WPt2 (Immm) (+3% biaxial strain in the (001) plane, other dimensions held) was studied in HSE12 (remark: without LO-TO splitting), where its highest zone-center phonon frequency equals 183 cm-1. MgZrNi2 (Immm) was studied in PBEsol, where its density of states within about 0.4 eV of the Fermi level equals 0.744 states/eV per atom. Within SevenNet-l3i5 (machine-learned potential), NaBSiS<sub>4</sub> (No. 82) is found to have a volume of 20.4 Å³/atom. CNH<sub>6</sub>F (No. 160) was studied in HSE06+D3, where its calculated band gap equals 8.00 eV. Within PBEsol, Sr3Sn2O7 (Cmmm) is found to have a lowest optical phonon at the zone centre (negative if imaginary) of -54.06 cm⁻¹, a mean electronic relative permittivity of 4.208 and a long-wavelength refractive index (mean over directions) of 2.051. OsRuSb<sub>4</sub> (No. 10) was studied in r²SCAN, where its volume equals 21.6 Å³/atom. high-pressure clinoenstatite (magnesium metasilicate) (-2.25% (001) biaxial strain) was studied in r²SCAN (remark: without LO-TO splitting), where its highest zone-center phonon frequency equals 1094 cm-1. Measurements on unstrained MgSiO3 (R-3) find a highest zone-centre phonon of 802 cm⁻¹ (powder, 293 K, Raman spectroscopy). KCuCl<sub>2</sub> (No. 122) (+0.75% (001) biaxial strain) was studied in PBEsol, where its energy relative to the unstrained cell equals 0.412 meV/atom and its mean in-plane stress, positive in tension equals 0.377 GPa. Within HSE06, bcc niobium metal is found to have a calculated band gap of 0.00 eV. In the lab, Nb (Im-3m) shows a band gap of 0 eV (a metal, no gap). Within BEEF-vdW, Sr<sub>2</sub>CaBN<sub>3</sub> (No. 123) is found to have a volume of 17.1 Å³/atom. LaLuSbTe (R3m) was studied in MACE-MPA-0 (machine-learned potential), where its volume equals 31.1 Å³/atom. NaRb2TeF (P4/mmm) was studied in PBEsol, where its formation energy equals -1.60 eV/atom. Nb<sub>3</sub>W<sub>5</sub> (No. 25) was studied in PET-OMAD-S (machine-learned potential), where its formation energy equals 0.06 eV/atom. Within rVV10, TiSnPtS6 (R3) (remark: doubtful: the cell is unstable against strain in DFT) is found to have an elastic constant C11 of -58.72 GPa, an elastic constant C12 of 209.0 GPa, an elastic constant C13 of 18.59 GPa, an elastic constant C33 of 33.20 GPa and an elastic constant C44 of 5.90 GPa. Sb<sub>2</sub>TlO<sub>4</sub>F (No. 12) was studied in r²SCAN, where its formation energy equals -1.27 eV/atom. Within r²SCAN, KLiAgVTe<sub>4</sub> (No. 82) is found to have a volume of 33.0 Å³/atom. HgZnSeTe (No. 160) was studied in PET-OMat-S (machine-learned potential), where its bulk modulus equals 41 GPa. Within r²SCAN, hexagonal MnCoGe (P63/mmc) (+2.4% biaxial strain in the (10-10) plane) is found to have a lattice constant c of 5.452 Å, a density of 7.867 g/cm³, a mean distance to the nearest neighbour of 2.444 Å, a shortest distance from Ge to its first shell of neighbours of 2.331 Å, a longest distance from Ge to its first shell of neighbours of 2.751 Å and a strain normal to the (10-10) plane of -1.622 %. Measurements on unstrained MnCoGe (P63/mmc) find a = 4.067, c = 5.284 Å (neutron diffraction). Sb<sub>2</sub>N<sub>4</sub>SeS<sub>3</sub> (No. 8) was studied in rVV10, where its formation energy equals -0.11 eV/atom. Within r²SCAN, delafossite LaCuO<sub>2</sub> (+2% uniaxial deformation along [11-20]) (remark: without LO-TO splitting) is found to have a highest zone-center phonon frequency of 651 cm-1. In experiments on unstrained LaCuO2 (3-layer polytype, R-3m), the highest zone-centre phonon is 652 cm⁻¹ (powder, Raman). TiNi<sub>2</sub>Si<sub>2</sub> (No. 127) was studied in HSE06, where its calculated band gap equals 0.00 eV. Within PET-OMAD-S+D3(BJ) (machine-learned potential), ScAlSb<sub>2</sub>S<sub>6</sub> (No. 160) (remark: doubtful: the cell is unstable against strain in DFT) is found to have a shear modulus (Hill average) of 22.52 GPa, a Young's modulus (Hill average) of 58.60 GPa, an elastic constant C11 of 91.95 GPa, an elastic constant C12 of 49.24 GPa, an elastic constant C13 of 25.39 GPa and an elastic constant C33 of 69.77 GPa. Within SOGGA, Sc<sub>2</sub>SbS (No. 166) (remark: without LO-TO splitting) is found to have a highest zone-center phonon frequency of 317 cm-1. PbSe (lead(II) selenide) (No. 129) was studied in LDA (remark: without LO-TO splitting), where its highest zone-center phonon frequency equals 105 cm-1. Within CHGNet 0.3.0 (machine-learned potential), foordite tin niobate is found to have a volume of 13.7 Å³/atom. Measurements on it find a volume of 12.87 Å³/atom (diffraction). Within PBEsol, AlSiCN (No. 156) ((0001) in-plane biaxial strain of +2.4%, no out-of-plane cell relaxation) is found to have an energy relative to the unstrained cell of 19.69 meV/atom and a mean in-plane stress, positive in tension of 12.10 GPa. HfTi<sub>2</sub>GeO<sub>8</sub> (No. 44) was studied in PBEsol, where its volume equals 10.6 Å³/atom. ZrPtSi (No. 62) was studied in r²SCAN (remark: without LO-TO splitting), where its highest zone-center phonon frequency equals 382 cm-1. α-cadmium diphosphide was studied in PET-OMat-S (machine-learned potential), where its lowest optical phonon at the zone centre (negative if imaginary) equals 56.63 cm⁻¹. Within MACE-MPA-0+D3(BJ) (machine-learned potential), Ca<sub>3</sub>Mg<sub>3</sub>N<sub>4</sub> (No. 5) is found to have a highest zone-centre vibration of the computed cell of 509.1 cm⁻¹. Ru<sub>2</sub>IrAg (No. 47) was studied in LDA, where its formation energy equals 0.37 eV/atom. Within r²SCAN, MgTe (magnesium telluride) (No. 216) (+0.8% (001) biaxial strain) is found to have a calculated smallest direct gap of 3.037 eV. Experiment gives unstrained MgTe (F-43m) a band gap of 3.67 eV (2 K).